CaRu2GeAs (I4mm) (under biaxial strain of +1% in the (100) plane, other dimensions fixed) was studied in DFT-HSE06 (remark: without LO-TO splitting), where its highest phonon wavenumber at q = 0 (without LO–TO splitting) equals 288 1/cm.

chalcopyrite CuGaS2 was studied in BEEF-vdW, where its computed E_gap equals 0.73 eV. Experiment gives CuGaS2 (I-42d) a band gap of 2.4 eV (chalcopyrite).